At the LDA level, a neutral interstitial hydrogen atom (H_i) in Y2RuCoSi2 (No. 115) (24-atom supercell) shows a density of states within about 0.4 eV of the Fermi level of 0.570 states/eV per atom.
According to PET-OMAD-S (machine-learned potential), NbV2Mo(110) surface (No. 123) (film thickness 8.7 Å) has a surface energy of 2.48 J/m2.
At the B1WC level, Cu2ZnGeS2Se2 (No. 42) shows a theoretical widest gap near the Fermi level of 1.076 eV and a theoretical gap between filled and empty levels of 1.076 eV. In the lab, Cu2ZnGeS2Se2 (alloy, I-4) shows a band gap of 1.69 eV (film, external quantum efficiency edge).
At the SCAN+rVV10 level, Ba2HfZrF12 (No. 21) (remark: doubtful: it includes the strain energy of another functional's geometry) shows an energy of mixing from BaZrF6 and BaHfF6 in the Cmme structure of 0.082 meV/atom.